Computed values

rock-salt ScN (Fm-3m) | DFT-PBE | formation energy: -1.94 eV atom⁻¹; vs measured: formation enthalpy -75 kcal/mol (298 K)
Mo (Im-3m) | DFT (LDA) | cell volume per atom: 15.0 A^3/atom; vs measured: volume 15.59 Å³/atom (diffraction)
NaCrSe2 (R-3m), +2% biaxial strain parallel to (0001) | DFT (LDA) | net magnetization: 0.75 μB per atom; vs measured: unstrained NaCrSe2 (R-3m): saturation moment per atom 0.75 μB (single crystal, in a saturating field, 2 K, SQUID magnetometry)
Hf5Nb3C8 (P4mm) | DFT-PBEsol | average DOS within approximately ±0.4 eV of the Fermi level: 0.256 states/eV per atom | energy per atom referenced to the P4/mmm-ordered phase with 17% unlike pairs: -3.403 meV atom⁻¹
TaW3N4 (Amm2), +2% biaxial strain parallel to (001) | DFT (r2SCAN) | cell volume per atom: 10.6 A^3/atom
SrHgPBr (Pmm2), +1% uniaxial strain along [001] | DFT-PBE | unit cell dimension a: 4.534 angstrom | b: 6.103 angstrom | unit-cell edge length c: 4.652 angstrom | D_calc: 5.148 g/cm3 | mean nearest-neighbour (NN) spacing: 2.804 angstrom | d_min(Sr–first shell): 3.078 angstrom
CaSO4 (F-43m) | DFT-PBE | D_calc: 1.456 g/cm3 | mean nearest-neighbour (NN) spacing: 1.608 angstrom | unit cell dimension a: 8.533 angstrom | average Ca-site bond length (4 nearest neighbors): 2.206 angstrom; vs measured: CaSO4 (anhydrite, Cmcm): density 2.98 g/cm³ (specific gravity)
Lu2Ge2O5 (P-3m1) | rVV10 | orientationally averaged effective hole mass (harmonic average): 2.010 m_0
Cd5HgS5Se (P3m1) | Stillinger-Weber (force field) | bulk elastic modulus: 61 GPa
ScInN2 (R-3m), P = 6 GPa | rev-vdW-DF2 | cell volume per atom: 11.7 A^3/atom
TaFeGe (P-62m), no spin | DFT-PBEsol | cell volume per atom: 13.8 A^3/atom
CSi4 (Cm) | DFT-PBE | computed E_gap: 0.00 eV; vs measured: Si0.8C0.2 (alloy, amorphous): band gap 2.0 eV (film, plasma-deposited from SiH4 and C2H4)
LaSi6 (P4/nbm) | DFT-PBEsol | D_calc: 4.140 g/cm3 | mean nearest-neighbour (NN) spacing: 2.569 angstrom | unit cell dimension a: 5.655 angstrom | unit-cell edge length c: 7.712 angstrom | first-shell ⟨d⟩ at the Si site: 2.546 angstrom
Ga2AlInAsP3 (Cm) | DFT (LDA) | formation energy: -0.37 eV atom⁻¹
rock-salt ZnO (Fm-3m), biaxially strained by -3% in the (110) plane, cell otherwise fixed | SevenNet-l3i5 (machine-learned potential) | elastic strain energy: 24.03 meV atom⁻¹ | mean in-plane stress (negative in compression): -13.43 GPa
Ti2VTa2C5 (R-3m), +3% biaxial strain parallel to (0001) | DFT-PBE | unit cell dimension a: 3.184 angstrom | unit-cell edge length c: 36.95 angstrom | D_calc: 8.731 g/cm3 | mean nearest-neighbour (NN) spacing: 2.201 angstrom | d_min(C–first shell): 2.165 angstrom | longest C bond length in the first coordination shell: 2.251 angstrom